First-principles data

## Co3Si5W (I-4m2)
GFN1-xTB (tight binding) results
volume per atom: 14.4 Å³ per atom

## Bi2FeO6Sc (R-3)
vdW-DF-C09 results
volume per atom: 12.8 Å³ per atom

## GeSi (I-4m2)
PET-MAD-S 1.6 (machine-learned potential) results
volume per atom: 16.9 Å³ per atom

## As4PY5 (Immm), under biaxial strain of +0.8% in the (001) plane
PET-OMat-S (machine-learned potential) results
volume per atom: 24.6 Å³ per atom

## Br4Cs2F2Sn (C2/m)
SevenNet-0+D3(BJ) (machine-learned potential) results
volume per atom: 32.8 Å³ per atom

## MoO6W (Cmmm)
r²SCAN results
volume per atom: 15.0 Å³ per atom

## HfZr2TiN4 (Fmmm)
r²SCAN results
volume per atom: 11.4 Å³ per atom

## lithium aluminum selenide (LiAlSe2) (I-42d)
GGA-PBEsol results
volume per atom: 23.1 Å³ per atom

## NaO3Ru (R-3c)
r²SCAN results
remark: not the ground state
volume per atom: 10.8 Å³ per atom

## Hg3S2Se2Zn (Cmm2), uniaxial strain ∥ [100]: -2%
PET-OMat-S+D3(BJ) (machine-learned potential) results
volume per atom: 25.7 Å³ per atom

## AlAsInSb (Pmmn)
MACE-MPA-0 (machine-learned potential) results
volume per atom: 23.5 Å³ per atom

## Co2Cu2MoZr3 (P4mm)
GGA-PBEsol results
volume per atom: 15.3 Å³ per atom

## Zr4TaN4 (I4/m), +3% biaxial strain in the (001) plane
PET-OMat-S (machine-learned potential) results
volume per atom: 13.6 Å³ per atom

## AgAu3 (I4/mmm)
SevenNet-0 (machine-learned potential) results
volume per atom: 18.1 Å³ per atom

## C2H6Zn (P2_1/c)
rVV10 results
volume per atom: 9.6 Å³ per atom
experimental value: volume = 10.61 Å³/atom (150 K, diffraction)

## CoAu2NiIn (P3m1)
GGA-PBEsol results
volume per atom: 16.7 Å³ per atom